Computed values

According to M06-SX, Ni2PtCoN [P4/mmm] (remark: not the ground state; doubtful) has a calculated band gap of 0.00 eV.

According to HSEsol, Co3NiRu4 [Im-3m] (on the lattice of Co3NiMn4) has a calculated band gap of 0.00 eV.

According to MS1, Sr2CaSbBr2Cl [P4/mmm] has a calculated band gap of 1.96 eV.

According to DFT (PBEsol), HgZn2AsI3 [Pm] (+2.4% (010) biaxial strain) has a calculated band gap of 0.58 eV.

According to HSE06+D3(BJ), WMo3Se8 [P-6m2] (-0.75% uniaxial strain along [11-20]) has a calculated band gap of 1.12 eV.

According to DFT (PBEsol), PbAuCsTe2 [Cmme] has a calculated band gap of 0.27 eV.

At the SCAN level, Be2SiGeP3Sb [P1] shows a calculated band gap of 0.57 eV.

At the AM05 level, RuAl7 [P4/mmm] shows a calculated band gap of 0.00 eV.

According to PBE0, MgZn2O3 [P3m1] (at 5 GPa) has a calculated band gap of 3.76 eV. Experiment gives MgZn2O3 (alloy, P63mc) a band gap of 3.99 eV (film, optical transmission).

At the DSH level, Cs2PtSSe [Imm2] shows a calculated band gap of 3.05 eV.

At the r2SCAN meta-GGA level, Tl2BaTe4 [P4/nbm] (remark: doubtful: the gap is so narrow that the bands may be crossed or inverted) shows a calculated band gap of 0.07 eV.

At the r2SCAN+rVV10 level, ordered GaAs0.4Sb0.6 [Imm2] (in the unit cell of Al5As2Sb3) (remark: doubtful: the gap is so narrow that the bands may be crossed or inverted) shows a calculated band gap of 0.13 eV.

According to HSE06 hybrid DFT, Nb2CrCN2 [Immm] (-3% (010) biaxial strain) has a calculated band gap of 0.00 eV.

At the HSE06 hybrid DFT level, CsSrBiBr6 [P312] (+1.6% biaxial strain in the (11-20) plane) shows a calculated band gap of 4.50 eV.

According to r2SCAN meta-GGA, NaCuF2 [P63/mmc] has a calculated band gap of 0.23 eV.

At the HSE06 hybrid DFT level, SnHgAgCuS4 [I-4] (+0.75% (001) biaxial strain) shows a calculated band gap of 0.85 eV.

At the HSE06 hybrid DFT level, Zn2SSe [R3m] (+2% biaxial strain in the (0001) plane) shows a calculated band gap of 2.58 eV.

According to r2SCAN meta-GGA, Ta2Si (ditantalum silicide) [I4/mcm] (-3% (001) biaxial strain) has a calculated band gap of 0.00 eV. In the lab, unstrained Ta2Si (I4/mcm) shows a band gap of 0 eV (metallic, no gap).

At the TASK level, NiPtZr2Ge2 [P-4m2] (in the unit cell of Ti2PtNiGe2) shows a calculated band gap of 0.59 eV.

At the HSE06 hybrid DFT level, LiMoTa2 [P4/mmm] shows a calculated band gap of 0.00 eV.

At the OFR2 level, VTa2SiC4 [P3m1] shows a calculated band gap of 0.00 eV.

At the HSE06 hybrid DFT level, I-Cu2WS4 [I-42m] shows a calculated band gap of 2.37 eV. Experimentally, it has an optical gap of 2.1 eV (roughly, at an unstated temperature, by diffuse reflectance, on a powder).

According to HLE17, Mn3Hg3Se4Te2 [P3m1] (remark: not the ground state) has a calculated band gap of 0.00 eV.

According to r2SCAN meta-GGA, Ga3ScSe4Te2 [C2] has a calculated band gap of 0.00 eV.

According to r2SCAN+rVV10, CsCaSCl [R3m] (in the unit cell of CaTlSCl) has a calculated band gap of 3.37 eV.

At the HSE06 hybrid DFT level, MgLa2TiO6 [C2/m] (-1.2% uniaxial strain along [001]) shows a calculated band gap of 5.04 eV.

At the HISS level, NaO (sodium peroxide) [C2/m] shows a calculated band gap of 5.05 eV.

According to r2SCAN meta-GGA, NbHf2CN2 [Imm2] has a calculated band gap of 0.00 eV.

According to HSE06 hybrid DFT, Bi2Cs2O5 [P1] (ε = -2.25% along [100], all other strain components zero) has a calculated band gap of 2.86 eV.

At the AM05 level, BiLuAg2Te4 [P2/m] shows a calculated band gap of 0.00 eV.

At the DFT (PBEsol) level, RuAl2 [Cmcm] shows a calculated band gap of 0.00 eV. In experiments on RuAl2 (Fddd), the band gap is 0.3 eV (polycrystal, 95% dense, Arrhenius fit of resistivity above 500 K).

According to DFT (PBEsol), B3 magnesium selenide (+1% (110) biaxial strain) has a calculated band gap of 2.40 eV. When unstrained MgSe (zincblende, F-43m) is measured, the band gap is 4.0 eV.